Relaxed structures from a DFT study of Si on O's site in Sc2O3 (Ia-3)

They can include metastable forms and reference structures, such as a clean host or a free molecule. Learned potentials proposed many of the starting structures, and made any amorphous part.

A periodic cell (O47Sc32Si, charge +2), relaxed in r2SCAN with forces of up to 0.24 eV/Å left:
80
Lattice="0 0 -9.8336 0 9.8336 0 9.8336 0 0" pbc="T T T"
Sc 7.369 2.103 -9.828
Sc 2.509 2.836 -9.802
Sc 4.955 4.92 -9.819
Sc 0.013 4.959 -9.759
Sc 7.378 7.039 -9.822
Sc 2.485 7.708 -9.822
Sc 0.057 9.829 -9.774
Sc 4.916 9.831 -9.816
O 3.541 1.295 -8.918
O 6.357 3.612 -8.904
O 1.421 6.211 -8.883
O 8.471 8.552 -8.911
O 8.899 1.401 -8.574
O 3.996 8.434 -8.562
O 6.219 0.935 -8.465
O 0.961 3.526 -8.529
O 5.884 6.289 -8.53
O 3.668 3.981 -8.425
O 8.555 5.843 -8.408
O 1.302 8.903 -8.39
Sc 0.009 7.333 -7.76
Sc 4.978 2.48 -7.724
Sc 2.86 0 -7.432
Sc 2.15 4.931 -7.368
Sc 7.696 9.815 -7.405
Sc 7.052 4.869 -7.33
Sc 9.827 2.478 -7.02
Sc 4.922 7.341 -7.046
O 1.375 0.993 -6.291
O 4.008 1.394 -6.258
O 3.675 5.827 -6.289
O 8.836 8.329 -6.254
O 6.168 8.892 -6.321
O 5.885 3.498 -6.188
O 8.549 3.917 -6.241
O 0.984 6.357 -6.21
O 8.54 1.16 -5.883
O 1.398 3.666 -5.862
O 6.344 6.202 -5.852
O 3.465 8.525 -5.912
Sc 0.213 9.569 -5.265
Sc 2.61 2.218 -5.073
Sc 4.819 9.789 -4.97
Sc 5.009 4.894 -4.915
Sc 0.003 4.977 -4.946
Sc 2.52 6.985 -4.913
Sc 7.323 7.714 -4.936
Sc 7.497 2.636 -4.737
O 6.029 1.286 -4.056
O 3.556 3.677 -3.993
O 1.425 8.539 -3.97
O 8.449 6.284 -3.946
O 5.8 8.432 -3.656
O 3.399 1.014 -3.589
O 9.068 3.667 -3.571
O 4.03 6.301 -3.618
O 6.282 3.922 -3.489
O 1.319 5.877 -3.517
O 8.576 8.966 -3.525
Si 8.938 0.772 -3.162
Sc 4.857 2.501 -2.824
Sc 0.051 7.333 -2.769
Sc 6.717 0.035 -2.499
Sc 2.858 4.971 -2.454
Sc 7.749 4.959 -2.451
Sc 2.111 9.796 -2.412
Sc 4.929 7.349 -2.085
Sc 0.101 2.739 -1.979
O 8.615 0.78 -1.436
O 6.23 5.855 -1.383
O 3.634 8.911 -1.411
O 5.825 1.421 -1.294
O 3.985 3.559 -1.286
O 1.356 4.111 -1.317
O 8.916 6.314 -1.258
O 0.959 8.437 -1.252
O 1.413 1.362 -1.011
O 8.486 3.614 -0.904
O 3.562 6.224 -0.919
O 6.282 8.539 -0.923

A periodic cell (O95Sc64Si, charge +4), relaxed in r2SCAN with forces of up to 0.11 eV/Å left:
160
Lattice="-9.8336 -9.8336 0 -9.8336 0 -9.8336 0 -9.8336 -9.8336" pbc="T T T"
Sc -14.744 -14.756 -19.643
O -11.24 -11.137 -18.755
O -13.817 -13.361 -18.359
O -16.017 -15.687 -18.253
Sc -12.041 -9.971 -17.347
Sc -12.638 -14.754 -17.176
Sc -9.853 -7.359 -16.949
Sc -14.758 -12.29 -16.846
O -15.575 -18.318 -16.059
O -16.04 -13.813 -16.129
O -10.83 -11.195 -16.091
O -13.475 -10.767 -16.132
O -8.479 -8.883 -16.074
O -13.814 -16.138 -16.017
O -13.357 -13.451 -15.674
O -10.833 -8.301 -15.169
O -8.799 -6.475 -15.186
Sc -9.737 -10.122 -14.855
Sc -7.095 -7.754 -14.819
Sc -12.29 -16.867 -14.725
Sc -14.717 -14.731 -14.729
Sc -9.845 -14.748 -14.72
Sc -17.198 -12.635 -14.719
Sc -12.324 -11.951 -14.719
Si -9.715 -7.493 -14.204
O -13.365 -8.539 -13.854
O -13.379 -18.389 -13.773
O -16.127 -16.026 -13.848
O -11.238 -13.453 -13.773
O -8.383 -11.086 -13.747
O -15.707 -13.35 -13.45
O -13.801 -11.22 -13.452
O -10.777 -16.137 -13.426
O -18.429 -13.812 -13.373
O -11.072 -10.768 -13.39
O -6.28 -8.878 -13.366
O -10.694 -6.404 -13.405
O -13.464 -15.693 -13.327
O -8.549 -13.792 -13.319
Sc -14.731 -17.189 -12.608
Sc -9.84 -12.316 -12.585
Sc -11.95 -14.756 -12.264
Sc -16.879 -14.738 -12.29
Sc -12.623 -9.832 -12.299
Sc -2.801 -9.835 -12.254
Sc -7.662 -9.897 -12.194
Sc -11.974 -4.881 -12.203
Sc -9.837 -17.206 -11.912
Sc -14.753 -12.286 -11.932
Sc -4.909 -12.304 -11.909
Sc -9.863 -7.335 -11.598
O -11.128 -18.719 -11.162
O -8.548 -15.692 -11.162
O -13.47 -13.806 -11.212
O -16.037 -10.771 -11.21
O -6.194 -10.774 -11.21
O -11.121 -8.906 -11.182
O -8.552 -5.817 -11.166
O -10.769 -13.362 -11.085
O -18.736 -11.218 -11.083
O -8.88 -11.231 -11.085
O -13.796 -8.448 -11.13
O -3.99 -8.431 -11.096
O -5.875 -6.296 -11.127
O -10.783 -3.522 -11.087
O -16.163 -13.457 -10.773
O -13.339 -11.116 -10.779
O -8.424 -8.548 -10.81
O -11.226 -16.041 -10.718
O -6.298 -13.462 -10.738
O -3.537 -11.122 -10.739
O -11.256 -6.176 -10.701
Sc -7.345 -16.868 -9.816
Sc -9.86 -14.743 -9.822
Sc -12.312 -12.64 -9.819
Sc -17.193 -11.936 -9.819
Sc -7.355 -11.938 -9.804
Sc -9.844 -9.872 -9.78
Sc -19.648 -9.836 -9.824
Sc -14.741 -9.842 -9.838
Sc -4.927 -9.827 -9.808
Sc -12.324 -7.756 -9.783
Sc -2.496 -7.714 -9.817
Sc -7.351 -6.997 -9.796
Sc -9.824 -4.865 -9.761
Sc -4.929 -4.904 -9.834
Sc -12.316 -2.821 -9.814
O -8.433 -13.446 -8.908
O -11.23 -11.13 -8.869
O -16.123 -8.542 -8.879
O -6.336 -8.543 -8.886
O -13.346 -6.208 -8.878
O -3.553 -6.209 -8.878
O -8.431 -3.614 -8.858
O -13.826 -13.352 -8.536
O -15.68 -11.229 -8.535
O -5.858 -11.221 -8.526
O -10.761 -8.448 -8.528
O -8.903 -6.307 -8.525
O -8.836 -16.106 -8.413
O -11.126 -13.814 -8.412
O -8.549 -10.784 -8.413
O -13.449 -8.916 -8.43
O -3.664 -8.896 -8.426
O -1.009 -8.481 -8.407
O -6.221 -5.839 -8.429
O -11.127 -3.959 -8.406
O -8.552 -0.923 -8.401
Sc -9.861 -12.274 -7.718
Sc -14.698 -7.375 -7.736
Sc -4.967 -7.369 -7.719
Sc -9.813 -2.481 -7.73
Sc -7.647 -14.617 -7.495
Sc -16.823 -9.857 -7.388
Sc -2.842 -4.903 -7.385
Sc -11.936 -9.835 -7.341
Sc -7.041 -9.826 -7.343
Sc -7.731 -4.919 -7.338
Sc -9.838 -7.373 -6.996
Sc -4.918 -2.463 -7.009
O -13.456 -10.782 -6.281
O -8.553 -8.891 -6.278
O -11.125 -5.853 -6.277
O -1.335 -5.877 -6.299
O -6.214 -3.974 -6.279
O -8.874 -13.423 -6.232
O -10.762 -11.263 -6.168
O -5.868 -8.439 -6.186
O -4.047 -6.292 -6.198
O -8.907 -3.475 -6.166
O -6.322 -11.129 -5.84
O -11.237 -8.557 -5.83
O -8.443 -6.187 -5.828
O -3.524 -3.631 -5.837
O -6.312 -1.292 -5.834
Sc -9.942 -14.531 -4.962
Sc -12.314 -11.932 -4.89
Sc -9.832 -9.828 -4.885
Sc -4.953 -9.838 -4.902
Sc -7.389 -7.714 -4.89
Sc -2.654 -6.96 -4.918
Sc -4.955 -4.881 -4.888
Sc -7.348 -2.822 -4.887
Sc -4.874 -0.056 -4.889
O -8.441 -11.127 -3.942
O -6.31 -6.195 -3.941
O -1.455 -3.643 -3.916
O -8.899 -8.441 -3.592
O -5.856 -3.52 -3.59
O -3.98 -1.402 -3.59
O -11.125 -10.78 -3.488
O -6.209 -8.891 -3.498
O -3.601 -5.852 -3.506
Sc -9.837 -12.265 -2.756
Sc -4.944 -7.386 -2.78
Sc -7.725 -9.825 -2.435
Sc -7.038 -4.917 -2.42
O -3.63 -3.99 -1.374
O -5.852 -6.319 -1.259
O -8.448 -8.539 -0.888

A periodic cell (O47Sc32Si, charge +3, atomic moments summing to 0.7 μB), relaxed in r2SCAN with forces of up to 0.18 eV/Å left:
80
Lattice="0 0 -9.8336 0 9.8336 0 9.8336 0 0" pbc="T T T"
Sc 9.81 0.041 -9.767
Sc 7.346 2.13 -9.767
Sc 4.897 4.952 -9.814
Sc 7.335 7.047 -9.828
Sc 2.456 7.722 -9.784
O 3.549 1.358 -8.972
O 6.291 3.669 -8.877
O 1.356 6.215 -8.889
O 8.404 8.574 -8.886
O 3.983 8.483 -8.551
O 0.923 3.545 -8.525
O 8.498 5.821 -8.468
O 5.824 6.348 -8.517
O 6.193 0.96 -8.417
O 8.863 1.407 -8.413
O 3.596 4.019 -8.428
O 1.251 8.92 -8.208
Sc 9.732 7.293 -7.827
Sc 4.939 2.536 -7.744
Sc 2.942 0.115 -7.498
Sc 7.005 4.941 -7.357
Sc 2.117 4.973 -7.377
Sc 7.69 9.831 -7.354
Sc 0.018 2.535 -6.996
Sc 4.89 7.391 -7.027
O 1.412 1.069 -6.364
O 8.527 3.987 -6.269
O 3.646 5.872 -6.276
O 8.851 8.408 -6.261
O 6.125 8.938 -6.279
O 4.042 1.444 -6.229
O 5.853 3.562 -6.182
O 0.953 6.54 -6.16
O 3.3 8.613 -5.863
O 1.381 3.739 -5.832
O 6.315 6.253 -5.841
Sc 0.89 9.036 -5.748
O 8.511 1.232 -5.603
Sc 2.596 2.238 -5.057
Sc 4.851 0.014 -4.88
Sc 7.327 2.879 -4.856
Sc 4.961 4.949 -4.886
Sc 9.804 5.016 -4.902
Sc 7.328 7.774 -4.924
Sc 2.563 6.918 -4.813
Si 9.241 0.707 -4.152
O 6.199 1.324 -3.969
O 3.533 3.688 -3.978
O 8.436 6.332 -3.933
O 1.477 8.478 -3.878
O 3.422 1.029 -3.568
O 8.924 3.639 -3.607
O 4.031 6.294 -3.566
O 5.832 8.488 -3.604
O 8.549 9.094 -3.589
O 6.213 3.999 -3.485
O 1.277 5.871 -3.484
Sc 4.863 2.507 -2.792
Sc 0.017 7.386 -2.756
Sc 6.941 0.069 -2.396
Sc 2.789 4.933 -2.411
Sc 7.712 4.993 -2.432
Sc 2.13 9.775 -2.377
Sc 4.919 7.391 -2.073
Sc 9.695 2.522 -2.042
O 1.248 3.993 -1.388
O 6.19 5.889 -1.364
O 3.617 8.922 -1.376
O 8.487 0.932 -1.259
O 5.826 1.441 -1.276
O 3.946 3.568 -1.276
O 8.887 6.344 -1.265
O 0.921 8.461 -1.186
O 1.338 1.325 -1.048
O 8.398 3.641 -0.928
O 3.498 6.244 -0.904
O 6.294 8.575 -0.929
Sc 4.941 0.034 -0.002
Sc 2.429 2.848 -0.02
Sc 9.814 4.916 -0.008

A periodic cell (O47Sc32Si, charge +3, atomic moments summing to 0.6 μB), relaxed in r2SCAN with forces of up to 0.42 eV/Å left:
80
Lattice="0 0 -9.8336 0 9.8336 0 9.8336 0 0" pbc="T T T"
Sc 2.514 2.815 -9.83
Sc 9.822 4.947 -9.804
Sc 0.024 9.786 -9.829
O 3.537 1.284 -8.914
O 6.306 3.609 -8.921
O 1.413 6.222 -8.905
O 8.434 8.523 -8.928
O 5.844 6.307 -8.578
O 3.991 8.432 -8.565
O 6.205 0.905 -8.473
O 8.856 1.334 -8.45
O 3.648 3.987 -8.463
O 1.006 3.561 -8.44
O 8.546 5.871 -8.433
O 1.29 8.883 -8.422
Sc 4.936 2.449 -7.777
Sc 9.832 7.365 -7.759
Sc 2.183 5.027 -7.491
Sc 7.666 9.709 -7.495
Sc 7.003 4.922 -7.417
Sc 2.836 9.809 -7.394
Sc 9.815 2.469 -7.13
Sc 4.921 7.366 -7.05
O 4.082 1.342 -6.252
O 8.5 3.976 -6.344
O 3.633 5.845 -6.309
O 8.854 8.427 -6.253
O 6.21 8.882 -6.315
O 1.363 0.929 -6.245
O 5.796 3.544 -6.235
O 0.957 6.274 -6.238
O 6.322 6.207 -5.882
O 3.527 8.52 -5.869
O 8.824 1.536 -5.431
O 1.031 3.345 -5.416
Sc 2.716 2.112 -4.98
Sc 7.209 2.845 -4.965
Sc 9.732 5.091 -4.983
Sc 0.099 9.57 -4.987
Sc 4.943 4.971 -4.915
Sc 2.503 7.006 -4.903
Sc 7.34 7.706 -4.904
Sc 4.932 9.773 -4.922
Si 0.152 2.279 -4.366
O 6.304 1.275 -4.03
O 3.593 3.646 -4.036
O 8.386 6.167 -3.936
O 1.466 8.555 -3.925
O 3.592 0.945 -3.553
O 8.959 3.411 -3.639
O 1.252 5.855 -3.557
O 3.97 6.302 -3.628
O 5.869 8.429 -3.631
O 8.583 8.829 -3.55
O 6.252 3.962 -3.534
Sc 4.94 2.45 -2.797
Sc 0.01 7.354 -2.75
Sc 2.768 4.877 -2.481
Sc 7.078 9.825 -2.476
Sc 7.712 4.912 -2.402
Sc 2.168 9.8 -2.409
Sc 4.926 7.358 -2.121
Sc 0.031 2.464 -1.861
O 6.216 5.837 -1.419
O 3.635 8.886 -1.415
O 8.545 0.896 -1.308
O 5.873 1.378 -1.318
O 3.978 3.509 -1.317
O 1.306 4.026 -1.271
O 8.897 6.293 -1.27
O 0.961 8.428 -1.265
O 1.419 1.271 -0.956
O 3.525 6.19 -0.964
O 6.317 8.536 -0.965
O 8.449 3.624 -0.895
Sc 7.346 2.077 0
Sc 4.923 4.915 -0.036
Sc 7.351 7.014 -0.021
Sc 2.498 7.713 -0.012
Sc 4.926 9.816 -0.03

A periodic cell (O47Sc32Si, charge +6), relaxed in r2SCAN with forces of up to 0.17 eV/Å left:
80
Lattice="0 0 -9.8336 0 9.8336 0 9.8336 0 0" pbc="T T T"
O 2.459 0.972 -9.769
Sc 7.375 2.158 -9.772
Sc 2.456 2.974 -9.775
Sc 9.8 4.948 -9.773
Sc 4.949 4.95 -9.77
Sc 7.376 7.031 -9.771
Sc 2.458 7.677 -9.773
Sc 9.719 9.758 -9.673
O 6.353 3.687 -8.814
O 1.396 6.198 -8.833
O 8.396 8.56 -8.798
O 8.869 1.39 -8.472
O 0.903 3.547 -8.501
O 5.819 6.373 -8.492
O 3.919 8.582 -8.486
O 6.1 0.976 -8.403
O 3.634 3.853 -8.37
O 8.537 5.88 -8.392
O 1.198 8.839 -8.306
Sc 2.697 0.124 -7.69
Sc 5.05 2.573 -7.579
Sc 9.8 7.35 -7.586
Sc 2.095 4.902 -7.358
Sc 7.692 0.013 -7.328
Sc 7.029 4.996 -7.335
Sc 9.684 2.611 -7.031
Sc 4.901 7.365 -7.008
O 3.861 1.398 -6.368
O 8.515 4.039 -6.262
O 3.632 5.809 -6.273
O 6.188 8.87 -6.327
O 5.884 3.554 -6.107
O 0.934 6.239 -6.143
O 8.872 8.512 -6.082
O 1.509 0.512 -5.856
O 8.451 1.351 -5.797
O 1.316 3.551 -5.842
O 6.283 6.237 -5.809
O 3.425 8.519 -5.743
Sc 5.165 0.087 -4.988
Sc 2.46 2.304 -4.854
Sc 7.374 2.876 -4.855
Sc 4.969 4.95 -4.86
Sc 9.781 4.95 -4.852
Sc 2.458 6.743 -4.856
Sc 7.374 7.687 -4.856
Si 2.458 9.455 -4.856
Sc 9.577 0.084 -4.724
O 1.489 8.52 -3.97
O 3.406 0.511 -3.854
O 6.298 1.35 -3.915
O 3.601 3.553 -3.868
O 8.467 6.238 -3.901
O 8.866 3.553 -3.603
O 3.982 6.239 -3.569
O 5.875 8.511 -3.631
O 6.235 4.04 -3.446
O 1.283 5.813 -3.437
O 8.559 8.869 -3.383
O 1.052 1.4 -3.347
Sc 5.066 2.608 -2.683
Sc 0.013 7.365 -2.699
Sc 7.054 0.011 -2.383
Sc 2.82 4.904 -2.354
Sc 7.721 4.998 -2.375
Sc 9.702 2.573 -2.131
Sc 4.949 7.351 -2.128
Sc 2.218 0.13 -2.019
O 3.717 8.838 -1.403
O 8.648 0.977 -1.31
O 1.281 3.857 -1.342
O 6.212 5.881 -1.318
O 5.88 1.391 -1.238
O 4.014 3.549 -1.21
O 8.931 6.371 -1.217
O 0.997 8.583 -1.224
O 8.396 3.687 -0.899
O 3.52 6.199 -0.878
O 6.354 8.557 -0.913
Sc 5.032 9.755 -0.04

A periodic cell (O95Sc64Si, charge +6), relaxed in r2SCAN with forces of up to 0.10 eV/Å left:
160
Lattice="-9.8336 -9.8336 0 -9.8336 0 -9.8336 0 -9.8336 -9.8336" pbc="T T T"
O -11.243 -11.117 -18.707
O -13.837 -13.328 -18.393
O -16.041 -15.693 -18.302
Sc -12.653 -14.754 -17.221
Sc -11.953 -9.854 -17.222
Sc -14.736 -12.305 -16.856
O -13.454 -10.791 -16.151
O -15.714 -18.294 -16.085
O -16.038 -13.841 -16.141
O -13.828 -16.154 -16.036
O -10.768 -11.181 -15.988
O -18.319 -16.152 -15.754
O -8.289 -9.374 -15.76
O -13.365 -13.472 -15.693
O -11.169 -8.498 -15.717
Sc -12.278 -16.842 -14.775
Sc -14.735 -14.739 -14.776
Sc -17.222 -12.698 -14.717
Sc -12.307 -11.985 -14.745
Si -7.362 -10.252 -14.741
Sc -14.717 -9.857 -14.742
Sc -7.368 -7.573 -14.749
Sc -9.838 -4.907 -14.725
Sc -10.092 -9.759 -14.629
O -8.34 -11.185 -13.863
O -13.407 -18.326 -13.773
O -11.222 -13.479 -13.8
O -13.307 -8.578 -13.829
O -16.093 -16.14 -13.743
O -6.438 -9.38 -13.714
O -10.79 -16.165 -13.467
O -13.798 -11.245 -13.463
O -8.555 -13.864 -13.351
O -15.688 -13.412 -13.446
O -8.844 -8.47 -13.357
O -10.747 -6.337 -13.446
O -13.449 -15.66 -13.342
O -18.373 -13.858 -13.342
O -11.1 -10.83 -13.286
Sc -14.617 -17.075 -12.563
Sc -9.852 -12.379 -12.604
Sc -11.925 -14.761 -12.274
Sc -16.844 -14.727 -12.271
Sc -12.636 -9.855 -12.258
Sc -2.778 -9.839 -12.32
Sc -11.945 -4.913 -12.265
Sc -9.824 -17.225 -11.955
Sc -4.908 -12.315 -11.997
Sc -7.749 -9.807 -12.025
Sc -14.74 -12.317 -11.941
Sc -9.871 -7.347 -11.921
O -11.143 -18.721 -11.237
O -8.541 -15.696 -11.239
O -13.462 -13.856 -11.196
O -16.023 -10.801 -11.233
O -6.156 -10.723 -11.199
O -11.068 -8.903 -11.221
O -8.562 -5.839 -11.216
O -10.762 -13.359 -11.12
O -18.725 -11.239 -11.122
O -8.866 -11.221 -11.128
O -13.779 -8.46 -11.134
O -4.012 -8.467 -11.106
O -5.863 -6.318 -11.096
O -10.778 -3.522 -11.11
O -11.225 -16.043 -10.77
O -6.298 -13.433 -10.79
O -13.341 -11.153 -10.778
O -3.47 -11.148 -10.821
O -11.229 -6.2 -10.761
O -16.139 -13.495 -10.74
O -8.299 -8.566 -10.54
Sc -7.376 -16.855 -9.881
Sc -17.221 -11.965 -9.862
Sc -4.734 -9.982 -9.873
Sc -14.698 -9.85 -9.878
Sc -7.482 -6.864 -9.882
Sc -9.818 -14.76 -9.849
Sc -12.288 -12.663 -9.835
Sc -7.352 -11.954 -9.792
Sc -9.876 -9.866 -9.758
Sc -12.289 -7.722 -9.824
Sc -2.456 -7.71 -9.845
Sc -9.883 -4.875 -9.804
Sc -4.895 -4.941 -9.817
Sc -12.272 -2.828 -9.824
O -16.107 -8.534 -8.987
O -8.418 -13.473 -8.896
O -11.229 -11.15 -8.889
O -13.35 -6.191 -8.905
O -3.495 -6.196 -8.857
O -8.441 -3.625 -8.878
O -8.9 -16.152 -8.57
O -0.979 -8.436 -8.55
O -11.117 -13.832 -8.451
O -13.824 -13.372 -8.541
O -15.685 -11.228 -8.525
O -5.878 -11.067 -8.51
O -10.777 -8.462 -8.534
O -8.946 -6.293 -8.546
O -8.549 -0.886 -8.451
O -8.56 -10.822 -8.409
O -13.46 -8.899 -8.441
O -3.708 -8.887 -8.443
O -6.22 -6.089 -8.418
O -11.131 -3.95 -8.413
Sc -14.733 -7.351 -7.76
Sc -9.846 -12.335 -7.7
Sc -9.828 -2.438 -7.7
Sc -16.793 -9.803 -7.626
Sc -4.79 -7.328 -7.598
Sc -7.708 -14.755 -7.412
Sc -11.936 -9.854 -7.395
Sc -7.754 -4.977 -7.394
Sc -2.784 -4.888 -7.377
Sc -7.13 -10.025 -7.159
Sc -0.144 -7.231 -7.118
Sc -4.891 -2.544 -7.06
Sc -9.862 -7.397 -7.015
O -13.473 -10.837 -6.383
O -5.923 -8.519 -6.366
O -8.597 -8.917 -6.29
O -11.145 -5.872 -6.32
O -1.297 -5.822 -6.3
O -6.186 -4.06 -6.344
O -8.887 -13.413 -6.195
O -10.78 -11.252 -6.197
O -3.927 -6.328 -6.157
O -8.913 -3.583 -6.217
O -8.457 -6.223 -5.86
O -3.526 -3.649 -5.859
O -6.296 -11.19 -5.783
O -11.286 -8.571 -5.842
O -6.392 -1.354 -5.793
Sc -14.473 -9.755 -5.046
Sc -12.262 -11.993 -4.92
Sc -9.86 -9.848 -4.888
Sc -7.39 -7.734 -4.926
Sc -2.442 -7.021 -4.856
Sc -9.883 -4.968 -4.926
Sc -4.866 -4.955 -4.876
Sc -7.38 -3.156 -4.932
O -8.45 -11.151 -3.984
O -6.299 -6.221 -3.999
O -1.385 -3.659 -3.975
O -3.976 -1.356 -3.689
O -6.185 -8.907 -3.574
O -8.883 -8.452 -3.632
O -5.834 -3.573 -3.638
O -11.13 -10.802 -3.513
O -3.609 -5.886 -3.502
Sc -9.826 -12.301 -2.797
Sc -4.914 -7.403 -2.811
Sc -7.709 -9.85 -2.475
Sc -7.003 -4.961 -2.43
O -3.632 -3.962 -1.413
O -5.839 -6.315 -1.305
O -8.446 -8.56 -0.946
Sc -9.85 -9.837 -0.04
Sc -4.913 -4.91 -0.016

A periodic cell (O47Sc32Si, charge +6), relaxed in r2SCAN with forces of up to 0.27 eV/Å left:
80
Lattice="0 0 -9.8336 0 9.8336 0 9.8336 0 0" pbc="T T T"
Sc 7.392 2.077 -9.769
Sc 4.944 4.922 -9.785
Sc 9.772 4.958 -9.801
Sc 2.479 7.714 -9.767
Sc 9.757 9.713 -9.799
Sc 4.947 9.79 -9.808
Sc 2.433 2.741 -9.554
O 3.456 1.22 -8.855
O 6.311 3.599 -8.895
O 1.368 6.194 -8.946
O 8.433 8.513 -8.922
O 8.943 1.339 -8.553
O 0.87 3.521 -8.585
O 5.83 6.263 -8.557
O 8.535 5.816 -8.463
O 3.969 8.439 -8.524
O 6.202 0.922 -8.444
O 3.613 3.928 -8.446
O 1.267 8.892 -8.403
Sc 4.966 2.439 -7.731
Sc 9.812 7.332 -7.745
Sc 7.017 4.892 -7.375
Sc 2.092 4.969 -7.401
Sc 7.694 9.801 -7.412
Sc 2.785 9.771 -7.341
Sc 4.899 7.344 -7.052
Sc 9.786 2.458 -7.017
O 8.523 3.957 -6.305
O 3.605 5.846 -6.315
O 6.194 8.858 -6.327
O 4.045 1.364 -6.204
O 5.792 3.532 -6.191
O 0.92 6.311 -6.234
O 8.847 8.379 -6.247
O 1.302 0.993 -6.145
O 8.407 1.249 -5.89
O 1.4 3.665 -5.931
O 6.275 6.179 -5.856
O 3.541 8.549 -5.834
Sc 2.596 2.237 -5.213
Sc 9.73 9.688 -5.077
Sc 7.354 2.778 -4.982
Sc 2.424 7.063 -4.992
Sc 5.008 9.752 -5.001
Sc 9.812 4.935 -4.947
Sc 4.938 4.999 -4.944
Sc 7.346 7.672 -4.925
O 6.27 1.249 -3.977
O 8.411 6.182 -3.981
O 1.362 8.651 -4.034
O 8.926 3.407 -3.681
O 3.076 3.658 -3.668
O 1.208 6.012 -3.553
O 3.939 6.357 -3.649
O 5.854 8.421 -3.636
O 8.533 8.918 -3.583
O 6.182 3.981 -3.545
O 3.29 1.346 -3.337
Sc 5.202 2.43 -2.756
Sc 9.749 7.425 -2.803
Sc 7.71 4.95 -2.48
Sc 2.668 5.324 -2.457
Sc 2.236 9.543 -2.474
Sc 7.042 9.771 -2.453
Si 2.59 2.65 -2.358
Sc 9.574 2.494 -2.063
Sc 4.994 7.341 -2.105
O 1.415 3.796 -1.692
O 1.598 1.47 -1.567
O 8.591 0.885 -1.383
O 6.199 5.787 -1.386
O 3.701 8.836 -1.398
O 5.941 1.367 -1.27
O 3.798 3.139 -1.307
O 8.886 6.311 -1.301
O 0.993 8.449 -1.279
O 8.428 3.634 -0.947
O 3.558 6.189 -0.879
O 6.329 8.514 -0.941
Sc 7.357 6.992 -0.004

A periodic cell (O47Sc32Si, charge +4), relaxed in r2SCAN with forces of up to 0.16 eV/Å left:
80
Lattice="0 0 -9.8336 0 9.8336 0 9.8336 0 0" pbc="T T T"
Sc 9.781 0.012 -9.754
Sc 7.381 2.152 -9.767
Sc 4.936 4.945 -9.761
Sc 0.012 4.957 -9.762
Sc 7.391 7.039 -9.758
Sc 2.474 7.725 -9.761
Sc 5.011 9.828 -9.794
Sc 2.467 2.846 -9.746
O 6.335 3.671 -8.826
O 1.41 6.247 -8.812
O 8.445 8.559 -8.806
O 8.882 1.409 -8.474
O 0.923 3.558 -8.486
O 5.85 6.346 -8.477
O 3.983 8.513 -8.455
O 6.184 0.965 -8.369
O 3.632 3.949 -8.378
O 8.56 5.894 -8.36
O 1.286 8.957 -8.383
Sc 2.852 0.086 -7.555
Sc 4.968 2.519 -7.646
Sc 0.015 7.403 -7.62
Sc 2.107 4.916 -7.37
Sc 7.734 0.001 -7.35
Sc 7.033 4.955 -7.335
Sc 9.709 2.601 -7.037
Sc 4.942 7.333 -6.994
O 8.53 4.021 -6.253
O 6.215 8.855 -6.312
O 3.955 1.387 -6.207
O 3.649 5.807 -6.25
O 5.883 3.533 -6.11
O 0.942 6.254 -6.133
O 8.901 8.495 -6.084
O 1.544 0.483 -5.868
O 8.461 1.344 -5.806
O 1.347 3.553 -5.849
O 6.307 6.207 -5.79
O 3.465 8.507 -5.7
Sc 5.195 0.091 -4.97
Sc 2.465 2.288 -4.852
Sc 7.392 2.866 -4.837
Sc 4.981 4.916 -4.849
Sc 9.796 4.913 -4.835
Sc 2.474 6.72 -4.843
Sc 7.39 7.678 -4.848
Si 2.479 9.449 -4.846
Sc 9.582 0.099 -4.726
O 1.502 8.516 -3.967
O 6.311 1.342 -3.891
O 8.46 6.2 -3.9
O 3.402 0.494 -3.823
O 3.586 3.55 -3.848
O 8.904 3.524 -3.56
O 4.004 6.251 -3.551
O 5.877 8.486 -3.613
O 0.983 1.398 -3.508
O 6.241 4.014 -3.426
O 1.294 5.809 -3.443
O 8.566 8.854 -3.387
Sc 5.053 2.591 -2.662
Sc 9.829 7.323 -2.698
Sc 7.039 0 -2.352
Sc 2.835 4.915 -2.313
Sc 7.747 4.942 -2.349
Sc 2.081 0.066 -2.136
Sc 4.939 7.388 -2.069
Sc 0.003 2.507 -2.013
O 8.551 0.968 -1.333
O 1.308 4.004 -1.306
O 6.218 5.88 -1.319
O 3.657 8.944 -1.32
O 5.875 1.405 -1.226
O 4.009 3.54 -1.198
O 8.915 6.342 -1.213
O 0.958 8.47 -1.24
O 8.455 3.663 -0.856
O 3.543 6.24 -0.867
O 6.339 8.549 -0.892
O 1.373 1.337 -0.775
